Cd<sub>3</sub>ZnS<sub>2</sub>Se<sub>2</sub> (space group Pmm2) was studied in r2SCAN, where its lattice constant a equals 4.130 Å, its b lattice parameter equals 8.367 Å, its unit-cell edge length c equals 5.902 Å, its density equals 5.087 g/cm³, its mean distance to the closest neighbouring atom equals 2.486 Å and its average distance between Cd and its 4 nearest neighbours equals 2.595 Å.
Within PBEsol, In<sub>2</sub>GaBAl<sub>4</sub>N<sub>8</sub> (space group Cm) is found to have a m<sub>e</sub>* of 0.24 m_0.
SrPbZrTiO6 (space group Pmm2) was studied in r2SCAN (remark: doubtful: the cell and its end members may not have kept one structure), where its excess enthalpy over a mechanical mixture of P4mm Pb<sub>2</sub>ZrTiO<sub>6</sub> and P4mm Sr<sub>2</sub>ZrTiO<sub>6</sub> equals 3.189 meV atom⁻¹.
Within r2SCAN, an antimony-for-germanium substitution (site 6 of 9) in Ge<sub>3</sub>Si (space group P3m1) (1 in 27) is found to have a ΔE<sub>sub</sub> of 1.0 eV.
The (010) facet of SnGeSb<sub>2</sub>Te<sub>5</sub> (space group Cm) (6.1 Å film) was studied in PBE, where its calculated minimum direct band gap equals 0.683 eV.
Within PET-MAD-S 1.6 (machine-learned potential), IrTe<sub>2</sub> (space group C2/m) is found to have a formation energy of -0.3 eV atom⁻¹.
Within PBEsol, RuRh3Ni2 (space group C2/m) is found to have a near-Fermi-level density of states (DOS, window half-width ≈ 0.4 eV) of 1.534 states/eV per atom, a spin polarisation of the electronic states near the Fermi level of -0.66 % and a largest local magnetic moment (spin contribution) of 0.166 μ_B.
Within HSE06@PBE, the (11-20) facet of Mg<sub>3</sub>P<sub>2</sub> (space group P-3m1) (6.2 Å film) is found to have a calculated VBM–CBM gap of 1.3 eV. Experiment gives bulk Mg3P2 (Ia-3) a band gap of 1.6 eV (approximate value).
Within PET-MAD-S 1.6 (machine-learned potential), an indium-for-silicon substitution in Li<sub>4</sub>Rh<sub>2</sub>HgSi (space group R3m) (1 in 4) is found to have a ΔE<sub>sub</sub> of 0.6 eV.
A two-dimensional structure of HfPt<sub>2</sub>S<sub>6</sub> (space group C2/m) (2 layers) was studied in PBE+D3(BJ), where its valence band maximum below the vacuum level equals 5.8 eV.
Within r2SCAN, a strontium-for-lanthanum substitution in LaIrSi<sub>3</sub> (space group I4mm) (1 in 5) is found to have a near-Fermi-level density of states (DOS, window half-width ≈ 0.4 eV) of 0.283 states/eV per atom.
Neutral niobium on the tantalum site in Li<sub>2</sub>TaNbO<sub>6</sub> (space group R3) (40-atom cell) was studied in PBE, where its calculated max. energy gap near E<sub>F</sub> equals 3.446 eV and its calculated E<sub>gap</sub> (HOMO-LUMO) equals 3.446 eV.
Within PBE, the (10-10) facet of NiAs-type SnCu (7.3 Å film) is found to have a surface energy σ of 0.8 J m-2.
SrCa<sub>3</sub>Al<sub>6</sub>O<sub>13</sub> (space group R3m) was studied in SevenNet-l3i5 (machine-learned potential), where its atomic volume equals 16 Å^3/atom.
Neutral cobalt on the iron site in FeCoB (space group Ima2) (under +1.5% of biaxial strain in the (001) plane ({100} on the underlying tetragonal axes), 24-atom cell, from the pure elements) was studied in PBEsol, where its E<sub>form</sub> equals 0.2 eV.
TaNbC<sub>2</sub> (space group C2/m) was studied in PET-OMat-S (machine-learned potential), where its atomic volume equals 11 Å^3/atom.
Within PBEsol, the (11-20) surface of MgCdSSe (space group P3m1) (8.3 Å film) is found to have a valence band maximum below the vacuum level of 6.3 eV.
Within vdW-DF-cx, CdSb (space group Pbca) is found to have an atomic volume of 29 Å^3/atom. When it is measured, the volume is 28.46 Å³/atom (diffraction).
A sheet of TiSnSSe3 (space group Pm) (2 layers) was studied in LDA, where its near-Fermi-level density of states (DOS, window half-width ≈ 0.2 eV) equals 0.219 states/eV per atom.
A germanium-for-indium substitution in CuPt-ordered InAlP<sub>2</sub> (space group R3m) (1 in 7) was studied in PBE (remark: doubtful), where its total magnetization of the cell equals 0.407 μ_B and its largest local magnetic moment (spin contribution) equals 0.044 μ_B.
Within PBEsol, a neutral selenium-site vacancy in a sheet of GaSe (32-atom cell) (remark: doubtful) is found to have a valence band maximum below the vacuum level of 5.4 eV.
Within GFN1-xTB (tight binding), GaAlAs<sub>2</sub> (space group Cm) is found to have an atomic volume of 23 Å^3/atom.
Within r2SCAN, the (11-20) facet of Ga<sub>4</sub>AlAs<sub>5</sub> (space group Cm) (6.0 Å film) is found to have a surface energy σ of 0.8 J m-2.
The (0001) facet of 4H-Ge (13.1 Å film, hydrogen-capped) was studied in PBEsol, where its centre-to-centre vertical distance between the film's highest and lowest atoms other than hydrogen equals 10.58 Å and its closest contact distance among atoms other than hydrogen equals 2.447 Å.
The (100) facet of orthorhombic LaLuO<sub>3</sub> (12.0 Å film) was studied in PBE, where its mean distance to the closest neighbouring atom equals 2.205 Å, its slab thickness between the outermost nuclei equals 10.66 Å and its shortest interatomic distance equals 2.071 Å.
The (11-20) facet of NaBiS<sub>2</sub> (space group R-3m) (12.0 Å film) was studied in HSE06, where its conduction band minimum below the vacuum level equals 2.9 eV.
Within MACE-MPA-0 (machine-learned potential), the (11-20) facet of SiC (space group R-3m) (7.7 Å film) is found to have a surface energy σ of 1.9 J m-2. Measurements on SiC (phase not stated) find a mean surface energy of 2.8 J/m² (ceramic).
Within rev-vdW-DF2, a (001) film of Cu2Sb (about 12 Å thick) is found to have a near-Fermi-level density of states (DOS, window half-width ≈ 0.2 eV) of 0.392 states/eV per atom.
Within PBE, the (110) facet of ScAlN<sub>2</sub> (space group P4/mmm) (10.7 Å film) is found to have a valence band maximum below the vacuum level of 3.7 eV.
A sheet of HfVS4 (space group P2/m) (4 layers) was studied in LDA, where its near-Fermi-level density of states (DOS, window half-width ≈ 0.2 eV) equals 0.591 states/eV per atom, its spin polarisation of the electronic states near the Fermi level equals 49.02 % and its largest local magnetic moment (spin contribution) equals 0.663 μ_B.
Within PBE+D3(BJ), CdHg<sub>3</sub>Te<sub>4</sub> (space group P-43m) is found to have an atomic volume of 34 Å^3/atom.
Within PBEsol, the (0001) facet of CaMg<sub>2</sub>Bi<sub>2</sub> (space group P-3m1) (22.8 Å film) is found to have a valence band maximum below the vacuum level of 3.8 eV.